Computed values

hybrid DFT (HSE06) gives K2GeBr4 in C2/m (+0.5% biaxial strain in the (001) plane) a theoretical energy band gap of 3.11 eV.
r²SCAN-L predicts that LaCuP2 in I-4m2 has a theoretical energy band gap of 0.00 eV.
HSE12s predicts that rhombohedral InGa2B2Sb5 in #160 (remark: doubtful) has a theoretical energy band gap of 0.26 eV.
HSEsol gives 1T-hafnium disulfide in #164 a theoretical energy band gap of 1.74 eV. As measured, HfS2 (P-3m1) has a band gap of 1.96 eV.
hybrid DFT (HSE06) predicts that tetragonal strontium orthoplumbate (Sr2PbO4) in #139 has a theoretical energy band gap of 2.63 eV. In experiments on Sr2PbO4 (Pbam), the optical gap is 1.75 eV (roughly, at room temperature, by diffuse reflectance, on a powder).
HSEsol+SOC predicts that tetragonal TiWZn4 in #123 has a theoretical energy band gap of 0.00 eV.
DFT-PBEsol gives hexagonal LaPt2Zn3 in #191 (on the lattice of SrPt2Zn3) a theoretical energy band gap of 0.00 eV.
hybrid DFT (HSE06) predicts that cubic LaCu4In in #216 has a theoretical energy band gap of 0.35 eV.
hybrid DFT (HSE06) predicts that YRuAl in P-6m2 has a theoretical energy band gap of 0.00 eV.
hybrid DFT (HSE06) gives SnSiGe2 in P-4m2 a theoretical energy band gap of 0.56 eV.
HSE12 predicts that orthorhombic MgZnSSe in #25 (+2% biaxial strain in the (001) plane, other dimensions held) has a theoretical energy band gap of 3.36 eV.
r²SCAN+D3(BJ) gives trigonal Zr3SSe5 in #156 a theoretical energy band gap of 0.66 eV.